First-principles data

W4Se7Te in Cm | GFN1-xTB (tight binding) | harmonic mean of the directional hole effective masses 1.107 m_0
TaNbTe<sub>8</sub> in P422, no. 89 | DFT (PBE) | formation energy from the elements -0.29 eV atom⁻¹
Cr2AlGaO6 in R3 | DFT (PBEsol) (remark: not the ground state) | magnetic moment per atom 0.60 μB/atom
Sc<sub>2</sub>AsPO<sub>8</sub> in I-4m2, no. 119, +1% uniaxial strain parallel to [100] | SevenNet-0+D3(BJ) (machine-learned potential) | energy relative to the unstrained structure 0.723 meV/atom | σ (uniaxial, tension positive) 2.050 GPa
TiSSe in P-6m2, no. 187 | optB88-vdW (remark: doubtful) | DOS within ~0.2 eV of E<sub>F</sub> 0.316 states/eV per atom
GeSnO4 in Cmmm, -1.5% uniaxial strain along [010] | DFT-LDA (remark: without LO-TO splitting) | highest-frequency Γ mode without LO–TO splitting 813 cm^-1
ZrGeSi2O8 in P1 | MACE-MPA-0+D3(BJ) (machine-learned potential) | V/N 15.4 Å^3/atom
MgZn2Se3 in P3m1 | DFT (PBE) (remark: without LO-TO splitting) | highest-frequency Γ mode without LO–TO splitting 313 cm^-1
Pb2SSe in R-3m | DFT (PBE) | bulk elastic modulus 50 GPa
α-germanium(II) telluride, +1% uniaxial strain parallel to [11-20] | PET-MAD-S 1.6 (machine-learned potential) | lowest Γ-point phonon frequency excluding acoustic modes (imaginary reported as negative) 105.4 cm^-1
high quartz (silicon(IV) oxide), +0.5% (0001) biaxial strain | DFT (PBEsol) (remark: without LO-TO splitting) | highest-frequency Γ mode without LO–TO splitting 1174 cm^-1; vs expt.: unstrained SiO2 (P42/mnm): highest zone-centre phonon = 966.2 cm⁻¹ (Raman)
MgZn7O8 in P3m1, -1% biaxial strain in the (0001) plane | DFT (PBEsol) | length of lattice vector a 3.212 Å | lattice constant c 21.03 Å | crystal density 5.391 g/cm3 | avg. NN distance r<sub>NN</sub> 1.966 Å | shortest bond length from Mg to its first coordination sphere 1.952 Å | longest Mg–X distance (X = first-shell neighbor) 1.976 Å
Cu in Fm-3m | PBE+D3(BJ) (remark: doubtful) | bulk elastic modulus 166 GPa; vs expt.: bulk modulus = 140 GPa (cold-drawn)
CsCl-type ErZn | DFT (PBEsol) | V/N 21.6 Å^3/atom
In<sub>2</sub>SeS in R3m, no. 160, -0.75% uniaxial strain parallel to [0001] | r2SCAN+D3(BJ) | calculated E<sub>g</sub>^dir 0.811 eV
Pb<sub>4</sub>ICl<sub>7</sub> in Pm, no. 6 | PBE+D3(BJ) | formation energy from the elements -1.25 eV atom⁻¹
AlGaNAs in Pc, no. 7 | PET-MAD-S 1.6 (machine-learned potential) | G<sub>H</sub> 43.97 GPa | Hill Young's modulus E<sub>H</sub> 112.9 GPa | Poisson's ratio ν<sub>H</sub> in the Hill approximation 0.284 | polycrystalline longitudinal sound velocity 5.740 km/s | transverse sound velocity v<sub>t</sub> of the polycrystalline aggregate 3.151 km/s | Debye characteristic temperature from elastic data 403.6 K
Co<sub>2</sub>GeSi in P4/mmm, no. 123 | WC | magnetic moment per atom 0.23 μB/atom
SiC<sub>3</sub> in P-6m2, no. 187 | HSE06 hybrid DFT (remark: doubtful: the step to a band edge, which was taken from another method's bands, may not hold here) | calculated band-gap energy 0.00 eV
TiRu<sub>2</sub>Al in P4/mmm, no. 123, +3% [001] uniaxial strain, lateral dimensions fixed | DFT (PBEsol) | DOS within ~0.2 eV of E<sub>F</sub> 0.631 states/eV per atom | ⟨v<sub>F</sub>⟩ 3.831 10⁵ m/s | energy relative to the unstrained structure 14.09 meV/atom | σ (uniaxial, tension positive) 10.58 GPa
SrCaTi<sub>2</sub>O<sub>6</sub> in I-42m, no. 121 | DFT (PBE) | V/N 11.9 Å^3/atom
calcium dihydride (CaH<sub>2</sub>) in P4<sub>2</sub>/mnm, no. 136, under 16 GPa | PW91 | calculated band-gap energy 1.71 eV
CsPbI<sub>2</sub>Br in P4/mmm, no. 123, under 4 GPa | GW (G₀W₀@PBE) | calculated band-gap energy 1.16 eV
Al<sub>3</sub>PAsSb in Cm, no. 8, +1.5% (001) biaxial strain | GW (G₀W₀@PBE) | calculated E<sub>g</sub>^dir 1.590 eV